Formula	Symmetry	Case	Method	Remark	Calculated band-gap energy [eV]	experiment
silver hydrogen fluoride (AgHF2)	R-3m, rhombohedral	constrained to the NaHF2 lattice	r²SCAN	-	1.7	-
AlSc4N5	R-3m	+2% biaxial strain in the (0001) plane	LDA	-	0.0	-
zinc-blende TiC	F-43m	-	LDA	-	0.3	-
Cd1 O6 Zn5	Pmm2, orthorhombic	biaxially strained by +1.6% in the (001) plane	PBE	-	0.3	-
211 MAX phase Ta2AlC	-	-	WC	-	0.0	band gap = 0 eV (211 MAX phase, a metal, no gap)
Al1 Ga3 P4	P-43m, cubic	biaxially strained by +2.4% in the (001) plane	r²SCAN	-	1.6	-
cadmoselite (cadmium selenide)	-	+3% strain along [11-20], no Poisson relaxation	HSE06@PBE	-	1.4	CdSe (P63mc): band gap = 1.75 eV (n-type)
S3 Se3 Sn2 V1	P3m1, trigonal	(0001) biaxial strain, ε∥ = -3%, ε⊥ = 0	LDA	-	0.0	-
Al1 Te8 V4	F-43m, cubic	-	HSE06	-	0.0	-
PdSn	Pm-3m	-	TPSS	-	0.0	PdSn (B31, Pnma): band gap = 0 eV (a metal, no gap)
Ba2 La1 O6 Ru1	C2/m, monoclinic	P = 5 GPa	PBE	-	0.2	-
clinopyroxene magnesium metagermanate	C2/c, monoclinic	uniaxially strained by +1.2% along [001]	PBEsol	-	2.5	unstrained MgGeO3 (Pbca): optical gap = 5.68 eV (polycrystal, 295 K, diffuse reflectance)
Mo4 S5 Se3	Cm, monoclinic	(100) biaxial strain, ε∥ = -3.6%, ε⊥ = 0	HSE06@PBE	-	1.2	-
HfSn3S7Se	P3m1	at 4.5 GPa	HSE06@PBE	-	1.2	-
tin(IV) selenide (SnSe2)	-	ultrathin sheet	HSE06	-	1.5	-
Bi1 O6 Pb2 Ta1	Amm2, orthorhombic	biaxially strained by -0.5% in the (001) plane	HSE06@PBE	doubtful: the step to a band edge, which was taken from another method's bands, may not hold here	2.3	-
Bi1 Ga2 I1	P-6m2, hexagonal	-	revPBE	-	0.0	-
Ir2 Ni1 Pt1 Si4	Pm, monoclinic	biaxially strained by -1.2% in the (100) plane	PW91	-	0.0	-
Pt4Co2Ge3	Amm2	-0.5% biaxial strain in the (001) plane	PBE	-	0.0	-
Ag1 Li1 Na6 S4	C2/m, monoclinic	biaxially strained by +2% in the (010) plane	HSE06@PBE	-	3.3	-
BiCl3	-	sheet, +0.8% uniaxial strain in its plane, at right angles to a shortest lattice vector	HSE06	-	4.3	-
orthorhombic magnesium silicon nitride	Pna2_1, orthorhombic	uniaxially strained by +2% along [100]	HSE06@PBE	-	5.2	unstrained MgSiN2 (wurtzite-type superstructure, orthorhombic, Pna21): band gap = 5.6 eV (powder, X-ray absorption and emission spectroscopy)
strontium zirconium oxide (SrZrO3)	Cmcm, orthorhombic	biaxially strained by -2.25% in the (001) plane	PBE0@PBE	-	6.1	-
Ge2 Sn3	P4/mbm, tetragonal	-	PBEsol	-	0.0	-
O2 Pb1 Sn1	Cmc2_1, orthorhombic	biaxially strained by +4.5% in the (001) plane	HSE06@PBE	-	2.2	-
pyrite-type platinum diphosphide	-	biaxially strained by -1.5% in the (001) plane	HSE06@PBE	-	1.7	-
C1 Cd3 Te1	Pmmm, orthorhombic	-	RPBE	-	0.0	-
Mg3 O7 Zr2	Cmc2_1, orthorhombic	-	HSEsol	-	6.0	-
Ni1 Pd2 Pt1 Si4	P4mm, tetragonal	-	PBEsol	-	0.0	-
Hf1 O8 Ru1 Ti2	P2, monoclinic	-	PBE	-	0.0	-
C1 N4 Ti4 V1	Immm, orthorhombic	(001) biaxial strain, ε∥ = -1.5%, ε⊥ = 0	r²SCAN	-	0.0	-
rhombohedral AgBiSe2	R-3m	-	HSE03	-	0.5	AgBiSe2 (P-3m1): band gap = 0.6 eV (at an unstated temperature)